First-principles data

Calculations on WSe3 in P6/mmm with PBE yield a density of states within about 0.4 eV of the Fermi level of 0.743 states/eV per atom and an energy relative to the P4/ncc structure of 241.9 meV/atom. Calculations on Rb3BrI2 in P-3m1 with WC yield a formation energy of -1.87 eV/atom. Calculations on ordered Ge1.5Si1.5N4 in P-6, #174 with PBE yield a volume of 11.6 Å³/atom. Calculations on a sheet of GeSe2 (on the lattice of HfSe2) with r2SCAN yield an electron affinity of 5.96 eV. Calculations on Na5YSe2S2 in P2_1, #4 with PBEsol yield a mean distance from the Y site to its 4 nearest neighbours of 2.641 Å. Calculations on ordered HfS0.5Se1.5 in P3m1, #156 (-1.2% uniaxial strain along [11-20]) with HSE06 yield a calculated band gap of 0.91 eV. As measured, unstrained HfS0.5Se1.5 (alloy, P-3m1) has a band gap of 1.35 eV (300 K, optical absorption edge). Calculations on ordered GdGe0.5Si0.5 in Amm2, #38 with PBEsol yield a net magnetic moment of 3.62 μB/atom. With PET-OMAD-S (machine-learned potential), we obtain for ordered Sn0.5Ge0.25Si0.25 in R3m, #160 a shear modulus (Hill average) of 18.94 GPa, a Young's modulus (Hill average) of 50.45 GPa, an elastic constant C11 of 72.29 GPa, an elastic constant C12 of 33.17 GPa, an elastic constant C13 of 37.70 GPa and an elastic constant C33 of 94.21 GPa. Calculations on rock salt ScAs with PBE yield a bulk modulus of 86 GPa. Calculations on rutile MnF2 in P42/mnm with HSE06 yield a calculated band gap of 4.85 eV. Experiment gives it a band gap of 9.0 eV (rutile). Calculations on GeZn2PSb in P4mm, #99 with PET-OMat-S (machine-learned potential) yield a lowest optical phonon at the zone centre (negative if imaginary) of -95.33 cm⁻¹. Calculations on a sheet of GeGaSbTe4 with HSE06 yield a calculated band gap of 0.33 eV.